Computed values

We ran PBEsol on O-site H (H_O) (site 3 of 4) in mullite-type Bi₂Al₄O₉ (1 out of 18) and found that its calculated largest spacing between adjacent energy levels near the Fermi level is 2.520 eV and its calculated energy of the lowest unoccupied state relative to the highest occupied state is 0.000 eV.

We ran DD-PBE0 on Be-site In (In_Be) in α-BeO (1 out of 18) and found that its calculated largest spacing between adjacent energy levels near the Fermi level is 5.095 eV, its calculated energy of the lowest unoccupied state relative to the highest occupied state is 1.960 eV, its total magnetic moment per cell is 0.989 μ_B and its largest on-site spin moment is 0.348 μ_B. Measurements on undoped BeO (P63mc) find a band gap of 10.6 eV.

We ran HSE06 on the neutral Na vacancy (V_Na) (site 2 of 2) in KNa₂ScBr₆ [R3] (cell size N_atoms = 40) and found that its calculated largest spacing between adjacent energy levels near the Fermi level is 3.814 eV, its calculated energy of the lowest unoccupied state relative to the highest occupied state is 0.596 eV, its total magnetic moment per cell is 1 μ_B and its largest on-site spin moment is 0.169 μ_B.

When Nb-site Ru (Ru_Nb) (site 1 of 2) in triclinic BiNbO₄ (1 out of 4) is calculated with LDA (remark: doubtful), the calculated largest spacing between adjacent energy levels near the Fermi level is 0.821 eV. Experimentally, undoped BiNbO4 (P-1) has a band gap of 3.36 eV (powder, diffuse reflectance).